Simulation summary

GW (G₀W₀@r2SCAN) run on ZnHfN2 in P3m1, at p = 5 GPa finished: theoretical smallest direct gap = 3.726 eV
r2SCAN meta-GGA run on ZnFeSb in P4/nmm (remark: doubtful: a missing or small moment may come from starting with too little spin, or none) finished: density = 8.265 g/cm³, mean distance to the nearest neighbour = 2.557 Å, lattice constant a = 4.116 Å, lattice constant c = 5.763 Å, mean distance from the Zn site to its 9 nearest neighbours = 2.728 Å
revTPSS run on YAu5As in P4/mmm (remark: doubtful: it includes the strain energy of another functional's geometry) finished: formation energy = -0.22 eV/atom
rVV10 run on AlBiSe in P21/m finished: shear modulus (Hill average) = 10.79 GPa, Young's modulus (Hill average) = 27.49 GPa, Poisson's ratio (Hill average) = 0.274
DFT (PBEsol) run on Pt2AgCu5 in P4/mmm finished: formation energy = -0.07 eV/atom
r2SCAN meta-GGA run on CsZn4P3 in P4/mmm, -1.2% uniaxial deformation along [001] finished: lattice constant a = 4.066 Å, lattice constant c = 10.30 Å, density = 4.754 g/cm³, mean distance to the nearest neighbour = 2.577 Å, shortest distance from Zn to its first shell of neighbours = 2.393 Å, longest distance from Zn to its first shell of neighbours = 2.561 Å; vs observed: unstrained CsZn4P3 (P4/mmm): a = 4.085, c = 10.333 Å (200 K, diffraction)
DFT (PBEsol) run on OsAs4 in C2221 (remark: doubtful) finished: static dielectric constant = 33.7
DFT (PBEsol) run on Nb (niobium) in R-3m finished: resistivity from phonons at 300 K (in the basal plane) = 17.83 μΩ cm, resistivity from phonons at 300 K (along c) = 17.49 μΩ cm, electron-phonon coupling constant λ = 1.683, electrons' mean free path at 300 K = 2.556 nm; vs observed: Nb (Im-3m): electron–phonon coupling constant 0.98 (tunnelling); Nb (bcc, Im-3m): resistivity 15.2 μΩ cm (293 K), resistivity 12.5 μΩ cm (273 K)
DFT (PBEsol) run on Be2CdZnSe4 in Amm2 finished: bulk modulus = 67 GPa
DFT (PBEsol) run on Rb4PdPtSe4 in C2/m finished: volume = 28.6 Å³/atom
r2SCAN+rVV10 run on Cu3Au-type TiPt3, at p = 8 GPa finished: volume = 14.6 Å³/atom; vs observed: TiPt3 (Pm-3m) at ambient pressure: volume 14.80 Å³/atom (diffraction)
AM05 run on SnO2 (tin dioxide) in C2/m finished: theoretical smallest direct gap = 1.236 eV; vs observed: SnO2 (P42/mnm): band gap 3.5 eV (approximate)
DFT (PBEsol) run on AcSCl in F-43m, +1% (111) biaxial strain finished: theoretical band gap = 3.60 eV
DFT (PBEsol) run on L12 TaRh3, -1.2% uniaxial deformation along [110] finished: volume = 14.1 Å³/atom; vs observed: unstrained TaRh3 (Pm-3m): volume 14.38 Å³/atom (diffraction)
DD-r2SCANH+SOC run on Rh4SbAs3Se4 in R3 finished: theoretical band gap = 1.18 eV
r2SCAN meta-GGA run on ordered Sn0.4Ge0.6 in R3m (remark: without LO-TO splitting) finished: highest zone-center phonon frequency = 272 cm-1
TM run on rock-salt cadmium oxide, -0.8% (001) biaxial strain finished: density of states within about 0.2 eV of the Fermi level = 0.200 states/eV per atom, mean Fermi velocity = 2.152 10⁵ m/s, energy relative to the unstrained cell = 1.429 meV/atom, mean in-plane stress, positive in tension = -2.079 GPa
r2SCAN+SOC run on Ca2AuAl7 in P4mm finished: formation energy = -0.41 eV/atom
DFT (PBEsol) run on Ba2GeSe4 in Ama2, -1.6% (001) biaxial strain finished: static dielectric constant = 12.0
r2SCAN meta-GGA run on YRhC2 in Amm2, -2% uniaxial deformation along [010] finished: longest distance from Rh to its first shell of neighbours = 2.131 Å, mean transverse strain = 0.842 %
r2SCAN meta-GGA run on ordered Sc0.5Al0.5N in R3m, at p = 4 GPa finished: lattice constant a = 3.232 Å, lattice constant c = 16.15 Å, density = 3.407 g/cm³, mean distance to the nearest neighbour = 1.934 Å, shortest distance from Al to its first shell of neighbours = 1.875 Å, longest distance from Al to its first shell of neighbours = 1.956 Å
HSE06 hybrid DFT run on Ti2Ag5Au in Cmmm (remark: doubtful) finished: highest zone-centre vibration of the computed cell = 214.3 cm⁻¹
AM05 run on Si5C3Ge2 in I-4m2 finished: density of states within about 0.2 eV of the Fermi level = 0.158 states/eV per atom
HSE06 hybrid DFT run on Cu2GaFeTe4 in I-4 (remark: doubtful: it includes the strain energy of another functional's geometry) finished: formation energy = -0.28 eV/atom
HISS run on Pb2SeTe in P4/nmm, +1.6% biaxial strain in the (001) plane finished: volume = 32.7 Å³/atom
HSE06 hybrid DFT run on ScZrW4 in F-43m, -2.25% biaxial strain in the (111) plane finished: lowest optical phonon at the zone centre (negative if imaginary) = 138.7 cm⁻¹
DFT (PBEsol) run on ZrV2O4 in Imma, in the TiV2O4 lattice finished: lowest optical phonon at the zone centre (negative if imaginary) = -200.8 cm⁻¹
r2SCAN+D3(BJ) run on HgPtCl6 in C2/m finished: theoretical band gap = 1.55 eV
LAK run on Hf3TiC4 in Pmmm (remark: doubtful: it includes the strain energy of another functional's geometry) finished: formation energy = -1.01 eV/atom
PET-OMAD-S (machine-learned potential) run on B2NP in P-4m2 finished: elastic constant C44 = 229.1 GPa, Poisson's ratio (Hill average) = 0.172, Vickers hardness (empirical estimate) = 28.35 GPa, longitudinal speed of sound in a polycrystal = 12.18 km/s, transverse speed of sound in a polycrystal = 7.667 km/s, elastic Debye temperature = 1224 K
DFT (PBEsol) run on AgNi2Ga in P4/mmm finished: density of states within about 0.2 eV of the Fermi level = 0.334 states/eV per atom, shear modulus (Hill average) = 71.34 GPa, Young's modulus (Hill average) = 188.1 GPa, elastic constant C11 = 249.4 GPa, elastic constant C12 = 113.6 GPa, elastic constant C13 = 152.3 GPa
r2SCAN meta-GGA run on SrAuBi in F-43m finished: lattice constant a = 7.135 Å, density = 9.024 g/cm³, mean distance to the nearest neighbour = 3.090 Å, mean distance from Bi to its 4 nearest neighbours = 3.090 Å